Computed values

Q: What does GGA-PBE give for trigonal Mn3PtNi2Sb3 (space group P3m1, No. 156) (-3% biaxial strain in the (0001) plane)?
A: The mean density of states in a window of roughly ±0.2 eV centred on EF is 0.227 states/eV per atom, the DOS spin polarization near EF is 87.04 % and the largest local spin magnetic moment μ_spin is 3.647 μB.

Q: What does MACE-MPA-0 (machine-learned potential) give for tetragonal ordered Hf0.25Zr0.75S2 (space group P-4m2, No. 115)?
A: The formation enthalpy is -1.3 eV per atom.

Q: What does MACE-MPA-0 (machine-learned potential) give for monoclinic PbGe2SiTe5 (space group Cm, No. 8)?
A: The cell volume per atom is 31 Å³/atom.

Q: What does GGA-PBEsol give for Heusler MnPd2Sb (space group Fm-3m, No. 225)?
A: The largest local spin magnetic moment μ_spin is 3.905 μB.
In the lab, it shows an ordered moment of 4.4 μB (for Mn, magnetic and neutron diffraction study).

Q: What does PET-OMat-S (machine-learned potential) give for tetragonal CaMnFeP2 (space group I-4m2, No. 119) (+2% biaxial strain in the (001) plane)?
A: The cell volume per atom is 15 Å³/atom.

Task: estimate the LAK result for tetragonal rutile tin dioxide (+1.6% uniaxial strain along [001]).
Answer: theoretical band gap 1.8 eV
When unstrained SnO2 (tetragonal, P42/mnm) is measured, the band gap is 3.6 eV.

Q: What does PBE+D3(BJ) give for GeSi2N4 (space group Pm) (-1.6% biaxial strain in the (100) plane) (remark: doubtful)?
A: The directional harmonic mean hole mass ⟨1/mh*⟩⁻¹ is 1.191 mₑ.

Task: estimate the GGA-PBE result for CuAu-ordered Ga0.5Al0.5As (remark: doubtful: it includes the strain energy of another functional's geometry).
Answer: energy per atom referenced to the R3m atomic arrangement 0.844 meV atom⁻¹

Q: What does GGA-PBEsol give for orthorhombic yttrium metaborate (space group Ibam, No. 72) (+1.2% biaxial strain in the (100) plane)?
A: The directional harmonic mean hole mass ⟨1/mh*⟩⁻¹ is 2.147 mₑ, the elastic strain energy is 3.380 meV atom⁻¹ and the average in-plane normal stress (+ tensile, − compressive) is 4.540 GPa.

Q: What does GGA-PBE give for YTiZr2 (space group P3m1) (-0.5% biaxial strain in the (0001) plane)?
A: The mean density of states in a window of roughly ±0.4 eV centred on EF is 1.315 states/eV per atom, the elastic strain energy is 0.458 meV atom⁻¹ and the average in-plane normal stress (+ tensile, − compressive) is -0.655 GPa.

Q: What does GGA-PBEsol give for rhombohedral germanium telluride (at 6 GPa)?
A: The lowest Γ-point phonon frequency excluding acoustic modes (imaginary reported as negative) is 63.18 cm⁻¹.

Task: estimate the GGA-PBEsol result for rhombohedral CdB2HfO6 (space group R-3, No. 148).
Answer: cell volume per atom 11 Å³/atom